First-principles data

Calculations on monazite-type SrCrO4 with B3LYP yield a calculated band gap Eg of 4.6 eV. As measured, it has a band gap of 2.44 eV (powder, UV-visible diffuse reflectance).